DFT results

Within SevenNet-0 (machine-learned potential), Hf2ZrTiSi4 (hafnium zirconium titanium silicide) in Pm, #6 is found to have a volume of 16.8 Å³/atom.
Within DFT-PBE, In3GaAlN5 (indium gallium aluminum nitride) in Cm, #8 is found to have a volume of 13.9 Å³/atom.
CoCuGeSi in Pm, #6 (uniaxially strained by -0.8% along [010]) was studied in MACE-MPA-0 (machine-learned potential), where its volume equals 13.2 Å³/atom.
MoAl in R-3m was studied in DFT (LDA), where its volume equals 15.0 Å³/atom.
Within SevenNet-0 (machine-learned potential), epsilon-Lu2S3 (uniaxially strained by +1% along [11-20]) is found to have a volume of 24.0 Å³/atom.
La2RuAlO6 (lanthanum ruthenium aluminum oxide) in P4/mmm, #123 (pressure: 12 GPa) was studied in PET-OMat-S (machine-learned potential), where its volume equals 11.2 Å³/atom.
Nb2Si3C5 in R3m, #160 (pressure: 2 GPa) was studied in DFT-PBEsol, where its volume equals 11.6 Å³/atom.
ordered In0.75Al0.25As in Cc, #9 was studied in DFT (r2SCAN), where its volume equals 26.9 Å³/atom.
MnS2 (manganese sulfide) in Pa-3, #205 (antiferromagnetic order between adjacent (001) planes) was studied in DFT (LDA), where its volume equals 13.2 Å³/atom.
Within rigid-ion Morse (force field), MgZnSn2O6 (magnesium zinc tin oxide) in R3, #146 (+0.75% isotropic strain within the (0001) plane) is found to have a volume of 11.4 Å³/atom.
Within CHGNet 0.3.0 (machine-learned potential), BaTiO3 in Pm (+0.5% biaxial strain in the (001) plane) is found to have a volume of 13.5 Å³/atom. As measured, unstrained BaTiO3 (R3m) has a volume of 12.84 Å³/atom (diffraction).
Within DFT-PBEsol, the Al-Mo compound Al7Mo in Pm-3, #200 is found to have a volume of 15.8 Å³/atom.
ZrVC2 (zirconium vanadium carbide) in C2/m, #12 (uniaxially strained by -0.8% along [100]) was studied in DFT (r2SCAN), where its volume equals 11.0 Å³/atom.
Within PET-OMat-S (machine-learned potential), TaVCN in P31m (-0.75% uniaxial strain along [11-20]) is found to have a volume of 10.1 Å³/atom.
Ga3PAsSb in Imm2, #44 was studied in DFT-PBE, where its volume equals 24.7 Å³/atom.
Within Stillinger-Weber (force field), ordered Cd0.5Zn0.5S in Cm, #8 is found to have a volume of 22.2 Å³/atom.